Computed values

Compound & Symmetry & System & Functional & Result & observed \\
\hline
Mn2NiO8 & P-3 & freestanding sheet, number of layers: 2 & HSE06 hybrid DFT & total magnetic moment per atom 0.2 Bohr magnetons per atom & - \\
SiTi8 (100) surface & I4/mmm & 12.9 Å thick & PET-OMat-S (machine-learned potential) & surface energy per unit area 1.9 J/m^2 & - \\
Ti2SnN & P63/mmc & - & PET-OMAD-S (machine-learned potential) & wavenumber of the lowest-lying optical phonon at the Brillouin zone centre (negative if imaginary) 66.08 cm^-1 & - \\
BaCa3Ge2 (110) surface & Pmc21 & 13.0 Å thick & optPBE-vdW & IP 2.7 eV & - \\
CdMgSeTe & R3m & - & HISS+SOC & calculated minimum vertical band gap 1.829 eV; hole effective mass m_h* harmonically averaged over directions 0.284 mₑ & - \\
1T-NbSe2 & P-3m1 & - & TM & density of states N(E) averaged over approximately E_F ± 0.4 eV 0.540 states/eV per atom & - \\
CrMo2CN2 & P-6m2 & (11-20) surface, 4.2 Å film & r2SCAN meta-GGA & density of states N(E) averaged over approximately E_F ± 0.2 eV 0.650 states/eV per atom & - \\
barium chromate & I41/amd & - & PET-OMAD-S (machine-learned potential) & mean atomic volume 17 Å³ per atom & BaCrO4 (Pnma): volume = 15.38 Å³/atom (diffraction) \\
rock-salt GaN & Fm-3m & Ta substituting for Ga, 1 in 27 & HLE16 & calculated largest energy gap near the Fermi level 1.348 eV; calculated HOMO-LUMO energy gap ΔE_HL 0.000 eV & undoped GaN (P63mc): band gap = 3.44 eV (direct) \\
AuBa2P (11-20) surface & R-3m & 4.6 Å thick & r2SCAN meta-GGA & IP 3.2 eV & - \\
Ag2BaSSe3V & P1 & - & r2SCAN meta-GGA & total magnetic moment per atom 0.1 Bohr magnetons per atom & - \\
purple plague (AuAl2) & Fm-3m & Hg substituting for Al, 1 in 16 & r2SCAN-L & density of states N(E) averaged over approximately E_F ± 0.4 eV 0.301 states/eV per atom & - \\
Sr2PdIn2Sn4 & I4/mmm & (101) surface, 5.7 Å film & DFT (PBEsol) & density of states N(E) averaged over approximately E_F ± 0.2 eV 0.351 states/eV per atom & - \\
GePtSi & P4/mmm & - & MACE-MPA-0 (machine-learned potential) & mean atomic volume 17 Å³ per atom & - \\
ZrTaNb2 & P4/mmm & W substituting for Nb, 25% W & mBEEF & density of states N(E) averaged over approximately E_F ± 0.4 eV 1.390 states/eV per atom & - \\
Ni6AlCu & C2/m & - & HSE06 hybrid DFT & calculated band-gap energy 0.0 eV & - \\